{"compound": "In₂AlAs₃", "space_group": "P3m1, #156", "method": "PBE", "ρ [g/cm^3]": 4.850, "average nearest-neighbour interatomic distance [angstrom]": 2.574, "length of lattice vector a [angstrom]": 4.264, "c lattice constant [angstrom]": 10.46, "average As-site bond length (4 nearest neighbors) [angstrom]": 2.615}
{"compound": "elpasolite Cs₂NaBiF₆", "expt.": "a = 9.19 Å (diffraction)", "method": "PBE", "ρ [g/cm^3]": 4.988, "average nearest-neighbour interatomic distance [angstrom]": 2.502, "length of lattice vector a [angstrom]": 9.340, "average Bi-site bond length (6 nearest neighbors) [angstrom]": 2.290}
{"compound": "α-PbO2-type MgF₂", "expt.": "MgF2 (sellaite, P42/mnm): density 3.15 g/cm³ (specific gravity)", "method": "PBEsol", "ρ [g/cm^3]": 3.183, "average nearest-neighbour interatomic distance [angstrom]": 1.973, "length of lattice vector a [angstrom]": 4.608, "cell length b [angstrom]": 5.570, "c lattice constant [angstrom]": 5.065, "average Mg-site bond length (6 nearest neighbors) [angstrom]": 2.002}
{"compound": "LiNbBr₆", "space_group": "R3̄, #148", "method": "PBEsol", "ρ [g/cm^3]": 4.440, "average nearest-neighbour interatomic distance [angstrom]": 2.539, "length of lattice vector a [angstrom]": 6.516, "c lattice constant [angstrom]": 17.68, "average Br-site bond length (2 nearest neighbors) [angstrom]": 2.611}
{"compound": "Ti₅SiN₈", "space_group": "F4̄3m, #216", "system": "(001) biaxial strain, ε = -1%", "method": "r²SCAN", "ρ [g/cm^3]": 4.372, "average nearest-neighbour interatomic distance [angstrom]": 1.899, "shortest Ti nearest-neighbour distance [angstrom]": 1.916, "longest Ti bond length in the first coordination shell [angstrom]": 2.107, "out-of-plane strain normal to (001) [%]": 0.901}
{"compound": "CdZnS2", "space_group": "P-4m2", "method": "PBEsol", "ρ [g/cm^3]": 4.605, "average nearest-neighbour interatomic distance [angstrom]": 2.381, "length of lattice vector a [angstrom]": 3.928, "c lattice constant [angstrom]": 5.653, "average S-site bond length (4 nearest neighbors) [angstrom]": 2.423}
{"compound": "Au2Ga2S3Se", "space_group": "Pm", "method": "PBE", "ρ [g/cm^3]": 7.564, "average nearest-neighbour interatomic distance [angstrom]": 2.503, "length of lattice vector a [angstrom]": 3.877, "cell length b [angstrom]": 3.758, "c lattice constant [angstrom]": 10.68, "lattice angle β of the conventional cell [degrees]": 90.36}
{"compound": "Ga₃AlSe₆", "space_group": "R3, #146", "method": "PBEsol", "ρ [g/cm^3]": 5.596, "average nearest-neighbour interatomic distance [angstrom]": 2.522, "length of lattice vector a [angstrom]": 6.463, "c lattice constant [angstrom]": 17.47, "average Se-site bond length (4 nearest neighbors) [angstrom]": 2.588}
{"compound": "Al3GaP4", "space_group": "P-43m", "system": "+0.75% uniaxial strain along [001]", "method": "PBEsol", "ρ [g/cm^3]": 2.789, "average nearest-neighbour interatomic distance [angstrom]": 2.367, "shortest Al nearest-neighbour distance [angstrom]": 2.368, "longest Al bond length in the first coordination shell [angstrom]": 2.368, "mean strain normal to the load axis [%]": -0.248}
{"compound": "Fe", "space_group": "Fm-3m", "system": "spins alternating (001) planes", "expt.": "Fe (Im-3m): density 7.86 g/cm³ (pure)", "method": "PBEsol", "ρ [g/cm^3]": 8.962, "average nearest-neighbour interatomic distance [angstrom]": 2.405}
{"compound": "AlBAs₂", "space_group": "Amm2, #38", "method": "PBE+D3(BJ)", "ρ [g/cm^3]": 3.748, "average nearest-neighbour interatomic distance [angstrom]": 2.081, "length of lattice vector a [angstrom]": 6.910, "cell length b [angstrom]": 3.647, "c lattice constant [angstrom]": 19.79, "average first-shell bond length around the As site [angstrom]": 2.076}
{"compound": "WS3", "space_group": "Pm-3m", "method": "PBE+D3(BJ)", "ρ [g/cm^3]": 4.626, "average nearest-neighbour interatomic distance [angstrom]": 2.325, "length of lattice vector a [angstrom]": 4.650, "shortest W–X distance (X any atom) [angstrom]": 2.325}
{"compound": "Ta₃VO₁₀", "space_group": "Pm, #6", "method": "LDA", "ρ [g/cm^3]": 6.876, "average nearest-neighbour interatomic distance [angstrom]": 1.849, "length of lattice vector a [angstrom]": 3.845, "cell length b [angstrom]": 3.753, "c lattice constant [angstrom]": 12.62, "lattice angle β of the conventional cell [degrees]": 90.30}
{"compound": "BeSc₂P₂Te", "space_group": "P6̄m2, #187", "method": "PBE", "ρ [g/cm^3]": 3.289, "average nearest-neighbour interatomic distance [angstrom]": 2.373, "length of lattice vector a [angstrom]": 4.081, "c lattice constant [angstrom]": 10.10, "average Te-site bond length (6 nearest neighbors) [angstrom]": 3.068}
{"compound": "HfTaN2", "space_group": "P-6m2", "method": "PBE", "ρ [g/cm^3]": 14.08, "average nearest-neighbour interatomic distance [angstrom]": 2.250, "length of lattice vector a [angstrom]": 3.014, "c lattice constant [angstrom]": 5.809, "average Ta-site bond length (6 nearest neighbors) [angstrom]": 2.234}
{"compound": "CuSbS₂", "space_group": "R3̄m, #166", "expt.": "CuSbS2 (chalcostibite, Pnma): density 4.95 g/cm³ (natural mineral)", "method": "PBEsol", "ρ [g/cm^3]": 5.711, "average nearest-neighbour interatomic distance [angstrom]": 2.576, "length of lattice vector a [angstrom]": 3.777, "c lattice constant [angstrom]": 17.61, "average S-site bond length (6 nearest neighbors) [angstrom]": 2.634}
{"compound": "Sb₂Te₂ClI", "space_group": "P3m1, #156", "method": "PBE+D3(BJ)", "ρ [g/cm^3]": 5.574, "average nearest-neighbour interatomic distance [angstrom]": 2.989, "length of lattice vector a [angstrom]": 4.183, "c lattice constant [angstrom]": 13.00, "average Sb-site bond length (6 nearest neighbors) [angstrom]": 3.014}
{"compound": "Ta₄Ge₃", "space_group": "R3m, #160", "method": "PBE", "ρ [g/cm^3]": 12.85, "average nearest-neighbour interatomic distance [angstrom]": 2.814, "length of lattice vector a [angstrom]": 2.970, "c lattice constant [angstrom]": 47.77, "average Ge-site bond length (6 nearest neighbors) [angstrom]": 2.817}
{"compound": "B20 CoSi", "expt.": "density 6.6 g/cm³ (cubic), a = 4.447 Å (FeSi type (B20), X-ray diffraction)", "method": "PBEsol", "ρ [g/cm^3]": 6.790, "average nearest-neighbour interatomic distance [angstrom]": 2.305, "length of lattice vector a [angstrom]": 4.399, "average Co-site bond length (7 nearest neighbors) [angstrom]": 2.357}
{"compound": "spinel CdRh₂O₄", "expt.": "a = 8.781 Å (spinel)", "method": "r²SCAN", "ρ [g/cm^3]": 7.412, "average nearest-neighbour interatomic distance [angstrom]": 2.075, "length of lattice vector a [angstrom]": 8.815, "average Cd-site bond length (4 nearest neighbors) [angstrom]": 2.186}
{"compound": "In₄TeSeS₂", "space_group": "P3m1, #156", "method": "PBE+D3(BJ)", "remark": "doubtful", "ρ [g/cm^3]": 5.173}
{"compound": "Ru2Si", "space_group": "Pnma", "expt.": "density 9.749 g/cm³ (X-ray)", "method": "PBEsol", "ρ [g/cm^3]": 9.906, "average nearest-neighbour interatomic distance [angstrom]": 2.437, "length of lattice vector a [angstrom]": 5.234, "cell length b [angstrom]": 3.992, "c lattice constant [angstrom]": 7.389, "average Ru-site bond length (13 nearest neighbors) [angstrom]": 2.689}
{"compound": "In₂GaSb₂As", "space_group": "Imm2, #44", "method": "PBEsol", "ρ [g/cm^3]": 5.644, "average nearest-neighbour interatomic distance [angstrom]": 2.610, "length of lattice vector a [angstrom]": 4.403, "cell length b [angstrom]": 13.27, "c lattice constant [angstrom]": 6.223, "average Sb-site bond length (4 nearest neighbors) [angstrom]": 2.761}
{"compound": "HfSnO₄", "space_group": "P4̄m2, #115", "method": "PBEsol", "ρ [g/cm^3]": 8.916, "average nearest-neighbour interatomic distance [angstrom]": 2.038, "length of lattice vector a [angstrom]": 3.560, "c lattice constant [angstrom]": 5.307, "average Sn-site bond length (4 nearest neighbors) [angstrom]": 2.046}